DFT results

According to SevenNet-0 (machine-learned potential), Pd6GeSi2 in P-62m, no. 189 (+0.5% axial strain in the [11-20] direction) has a mean atomic volume of 15.0 Å^3/atom.

At the r2SCAN meta-GGA level, TiTa in Cmmm, no. 65 shows a mean atomic volume of 17.5 Å^3/atom.

At the DFT (PBE) level, LiPd2FeO4 in C2/m, no. 12 (+3% isotropic strain within the (010) plane) shows a mean atomic volume of 11.1 Å^3/atom.

At the DFT (PBEsol) level, SnSi4Ge5 in I-4m2, no. 119 shows a mean atomic volume of 22.5 Å^3/atom.

According to DFT-LDA, AlScTa2O8 in P2, no. 3 (pressurized to 4 GPa) has a mean atomic volume of 10.3 Å^3/atom.

Measurements on CrSi2 (P6422) at ambient pressure find a volume of 12.02 Å³/atom (diffraction). According to r2SCAN meta-GGA, C40 CrSi2 (pressurized to 4.5 GPa) has a mean atomic volume of 11.4 Å^3/atom.

At the GFN1-xTB (tight binding) level, Ge2Si3 in Cm, no. 8 shows a mean atomic volume of 22.9 Å^3/atom.

According to DFT (PBEsol), Cu2In3 in C2/m, no. 12 has a mean atomic volume of 18.9 Å^3/atom.

At the PET-OMat-S (machine-learned potential) level, V2HfCN2 in I4/mmm, no. 139 shows a mean atomic volume of 10.2 Å^3/atom.

At the r2SCAN meta-GGA level, Nb3AsP2 in Cm, no. 8 (Cm-ordered, unlike-pair fraction 25%) shows a mean atomic volume of 16.5 Å^3/atom.

According to PBE+D3(BJ), Hf2ZrS5Te in P3m1, no. 156 has a mean atomic volume of 22.6 Å^3/atom.

At the PET-OMAD-S+D3(BJ) (machine-learned potential) level, InGaSe2 in P3m1, no. 156 (+1.5% isotropic strain within the (0001) plane) shows a mean atomic volume of 25.7 Å^3/atom.

At the SevenNet-0 (machine-learned potential) level, Ta3Nb2C5 in C2/m, no. 12 shows a mean atomic volume of 11.3 Å^3/atom.

According to DFT (PBEsol), CaSrRu2O6 in Amm2, no. 38 has a mean atomic volume of 11.4 Å^3/atom.

According to r2SCAN meta-GGA, YSn2 in Fd-3m, no. 227 has a mean atomic volume of 27.2 Å^3/atom.

According to DFT (PBEsol), GaBi in Pm-3m, no. 221 has a mean atomic volume of 24.4 Å^3/atom.

As measured, unstrained Ba2YNbO6 (Fm-3m) has a volume of 14.99 Å³/atom (diffraction). According to DFT (PBE), Ba2YNbO6 in Fm-3m, no. 225 (+1.5% axial strain in the [111] direction) has a mean atomic volume of 15.5 Å^3/atom.

Experiment gives unstrained ScAlO3 (Pnma) a volume of 9.30 Å³/atom (293 K, diffraction). At the rigid-ion Morse (force field) level, ScAlO3 in R3c, no. 161 (-0.8% isotropic strain within the (0001) plane) shows a mean atomic volume of 9.9 Å^3/atom.

At the MACE-MPA-0 (machine-learned potential) level, Pb2TiSnO6 in P4/mmm (at 10 GPa) shows a mean atomic volume of 12.5 Å^3/atom.

At the MACE-MPA-0+D3(BJ) (machine-learned potential) level, ScTaO4 in Cmc21, no. 36 shows a mean atomic volume of 12.8 Å^3/atom.

At the r2SCAN meta-GGA level, CdZn6Se3Te4 in R3m, no. 160 (+1% isotropic strain within the (0001) plane) shows a mean atomic volume of 27.2 Å^3/atom.

At the r2SCAN+rVV10 level, In3GaSe2S2 in P3m1, no. 156 (-3% isotropic strain within the (0001) plane) shows a mean atomic volume of 25.6 Å^3/atom.

At the PET-OMAD-S (machine-learned potential) level, HfWS5 in I4mm, no. 107 shows a mean atomic volume of 33.9 Å^3/atom.

According to r2SCAN meta-GGA, ZrNiGe2Si2 in C2, no. 5 has a mean atomic volume of 15.8 Å^3/atom.